B2 CoSi, +1.6% uniaxial deformation along [001], cell otherwise fixed
functional: rSCAN
remark: doubtful: the average over energy may be far from the value at the Fermi level itself, and can even change the other way
density of states within about 0.2 eV of the Fermi energy: 0.493 states/eV per atom

cubic TaPd₇ (Fm-3m)
functional: r²SCAN
density of states within about 0.2 eV of the Fermi energy: 0.766 states/eV per atom

γ-MoC (P-6m2), ε_biax = +0.75% in the (0001) plane
functional: HSE06
density of states within about 0.2 eV of the Fermi energy: 0.161 states/eV per atom
average v_F: 6.214 10⁵ m/s

trigonal TaTi₂SiC₄ (P3m1), ε_biax = -1.5% in the (10-10) plane
functional: r²SCAN+rVV10
density of states within about 0.2 eV of the Fermi energy: 0.257 states/eV per atom
energy relative to the unstrained structure: 5.939 meV/atom
average in-plane stress (tensile positive): -5.072 GPa

tetragonal FePt₃ (I4/mmm)
functional: HSEsol
density of states within about 0.2 eV of the Fermi energy: 0.583 states/eV per atom
spin polarization near the Fermi level: -31.06 %
largest local spin magnetic moment μ_spin: 3.698 μB
experiment: FePt3 (phase not stated): ordered moment 3.3 μB (for Fe)

C11b NbSi₂ (I4/mmm), +6.75% [100]/[001] shear strain
functional: MGGAC
density of states within about 0.2 eV of the Fermi energy: 0.289 states/eV per atom
average v_F: 7.274 10⁵ m/s

rhombohedral Ti₂Ag₅ (R-3m), at a pressure of 3 GPa
functional: PBEsol
density of states within about 0.2 eV of the Fermi energy: 0.581 states/eV per atom

RuCo2Ir2ZnGa2 (P4mm)
functional: optB88-vdW
density of states within about 0.2 eV of the Fermi energy: 0.575 states/eV per atom
spin polarization near the Fermi level: 11.95 %
largest local spin magnetic moment μ_spin: 1.501 μB

rhombohedral HfZrTaS₆ (R3)
functional: r²SCAN+D3(BJ)
density of states within about 0.2 eV of the Fermi energy: 0.393 states/eV per atom

β-MoNi₄
functional: LAK
density of states within about 0.2 eV of the Fermi energy: 0.966 states/eV per atom

tetragonal Al₃NbMo₄ (P4/mmm), ε_biax = -1.5% in the (100) plane
functional: LDA
density of states within about 0.2 eV of the Fermi energy: 0.602 states/eV per atom

tetragonal YNi₂B₂C (I4/mmm), +1.5% [001]/[100] shear strain
functional: revTPSS
density of states within about 0.2 eV of the Fermi energy: 0.501 states/eV per atom

Sr2MgHg3 (Cm)
functional: r²SCAN
density of states within about 0.2 eV of the Fermi energy: 0.661 states/eV per atom

PtTa2S2Se4 (P3m1)
functional: LDA
density of states within about 0.2 eV of the Fermi energy: 0.719 states/eV per atom

CrB-type NbB (Cmcm), ε_biax = +1.5% in the (001) plane
functional: PBEsol
density of states within about 0.2 eV of the Fermi energy: 0.255 states/eV per atom
average v_F: 5.734 10⁵ m/s
energy relative to the unstrained structure: 8.773 meV/atom
average in-plane stress (tensile positive): 8.290 GPa

TiPt3Li2 (Cmmm)
functional: BEEF-vdW
density of states within about 0.2 eV of the Fermi energy: 0.319 states/eV per atom

orthorhombic Mg₂Au₂Ga (Immm), (010) biaxial strain, ε_∥ = +3%, ε_⊥ = 0
functional: PBEsol
density of states within about 0.2 eV of the Fermi energy: 0.312 states/eV per atom
energy relative to the unstrained structure: 17.07 meV/atom
average in-plane stress (tensile positive): 4.632 GPa

AgCu4CoSn2 (Pmm2), +2% biaxial strain in the (010) plane
functional: optPBE-vdW
remark: doubtful
density of states within about 0.2 eV of the Fermi energy: 0.588 states/eV per atom
spin polarization near the Fermi level: -36.54 %
largest local spin magnetic moment μ_spin: 0.869 μB
energy relative to the unstrained structure: 5.479 meV/atom

monoclinic Ta₂Se₃ (P2₁/m), ε_biax = +1.5% in the (100) plane
functional: HSE06
density of states within about 0.2 eV of the Fermi energy: 0.279 states/eV per atom
energy relative to the unstrained structure: 3.927 meV/atom
average in-plane stress (tensile positive): 2.171 GPa

AgLaPt2Al2 (P-3m1)
functional: HSE06
density of states within about 0.2 eV of the Fermi energy: 0.507 states/eV per atom

tetragonal CoPtNi₂Si₄ (I4mm), ε_biax = +2.4% in the (001) plane
functional: optB88-vdW
density of states within about 0.2 eV of the Fermi energy: 0.385 states/eV per atom

potarite (PdHg), +4.5% [100]/[001] shear strain
functional: r²SCAN
density of states within about 0.2 eV of the Fermi energy: 0.259 states/eV per atom
average v_F: 10.24 10⁵ m/s
energy relative to the unstrained structure: 6.816 meV/atom
stress in shear: 2.535 GPa

tetragonal Ge₅C₃ (P-4m2)
functional: optB88-vdW
density of states within about 0.2 eV of the Fermi energy: 0.230 states/eV per atom

beta-CoGa, ε_biax = -0.75% in the (111) plane
functional: AM05
density of states within about 0.2 eV of the Fermi energy: 0.688 states/eV per atom
average v_F: 2.702 10⁵ m/s
energy relative to the unstrained structure: 1.648 meV/atom
average in-plane stress (tensile positive): -3.147 GPa

cubic YMnNi₄ (F-43m)
functional: LDA
density of states within about 0.2 eV of the Fermi energy: 0.865 states/eV per atom
spin polarization near the Fermi level: -45.63 %
largest local spin magnetic moment μ_spin: 3.648 μB

orthorhombic NbNiSi₃ (Cmmm), uniaxial strain ε = -0.8% along [001]
functional: PBEsol
density of states within about 0.2 eV of the Fermi energy: 0.505 states/eV per atom
energy relative to the unstrained structure: 0.537 meV/atom
uniaxial stress (tension positive): -1.520 GPa

MoAu8 (I4/mmm)
functional: rMS-RPBEl
density of states within about 0.2 eV of the Fermi energy: 0.661 states/eV per atom

PdCu4Ag (F-43m), on the lattice of PdCu4In
functional: rVV10
density of states within about 0.2 eV of the Fermi energy: 0.401 states/eV per atom

trigonal VPbGe (P3₁12)
functional: PBEsol
density of states within about 0.2 eV of the Fermi energy: 0.744 states/eV per atom
spin polarization near the Fermi level: 23.52 %
largest local spin magnetic moment μ_spin: 0.361 μB

orthorhombic Fe₂AlB₂ (Cmmm), +5.4% [100]/[001] shear strain
functional: PBEsol
density of states within about 0.2 eV of the Fermi energy: 0.513 states/eV per atom
spin polarization near the Fermi level: -11.30 %
largest local spin magnetic moment μ_spin: 1.203 μB
energy relative to the unstrained structure: 15.19 meV/atom
stress in shear: 10.11 GPa
experiment: unstrained Fe2AlB2 (Cmmm): ordered moment 1.19 μB (powder, for Fe, 2 K, saturation magnetization per Fe atom)

orthorhombic InBPSb (Pmmm)
functional: PBEsol
density of states within about 0.2 eV of the Fermi energy: 0.461 states/eV per atom

orthorhombic Ir₃Pd (Pmmn), in the unit cell of Co₃Pd
functional: MS-PBEl
density of states within about 0.2 eV of the Fermi energy: 1.107 states/eV per atom